DFT results

formula  symmetry  system  functional  calculated band gap [eV]  measured
GdBi  Fm-3m  +0.8% biaxial strain in the (111) plane  DFT-LDA  0.0  -
Zr₃MoC₄  C2/m  uniaxially strained by +1.5% along [001]  revPBE  0.0  -
α-BeI2  Ibam  -  GW (G0W0 from PBE)  5.6  -
ordered Cu₂Cd₀.₅Zn₀.₅SnS₄  P-42m  -  r2SCANh  1.0  -
HfTaC2  R-3m  -  DFT (PBEsol)  0.0  -
PbZrO3  P4mm  -  HSE06@PBE  3.2  -
ScGa₂Al₃N₆  C2/m  -  DFT (PBEsol)  2.9  -
Hf₂ZrSnS₈  P2/m  +2.4% equibiaxial strain in (001)  PBE+D3(BJ)  0.0  -
4H-ZnS  P6₃mc  under biaxial strain of +1.6% in the (10-10) plane, other dimensions fixed  HSE06@PBE  3.2  unstrained ZnS (4H, P63mc): band gap = 3.85 eV
ZrWN₂  P-6  -  MS2  0.0  -
cubic perovskite BaTiO₃  -  -  DFT (PBEsol)  1.7  band gap = 3.41 eV (thermal gap from high-temperature equilibrium conductivity (above 600 C), conductivity minimum vs PO2)
TiNb4C2N3  R-3m  at 5 GPa  r2SCAN meta-GGA  0.0  -
ordered Hf₀.₇₅Zr₀.₂₅O₂  Amm2  -  PBE0  6.9  -
Li₂Co₃VO₈  R-3m  -  DFT (PBEsol)  0.2  -
PdNiSi2  Pmc21  -  r2SCAN meta-GGA  0.0  -
2H-WSSe  -  +1.8% [0001]/[11-20] shear strain  GW (G0W0 from PBEsol)  1.1  WSSe (P3m1): optical gap = 1.9 eV (film, 1 layer, 0 K, photoluminescence)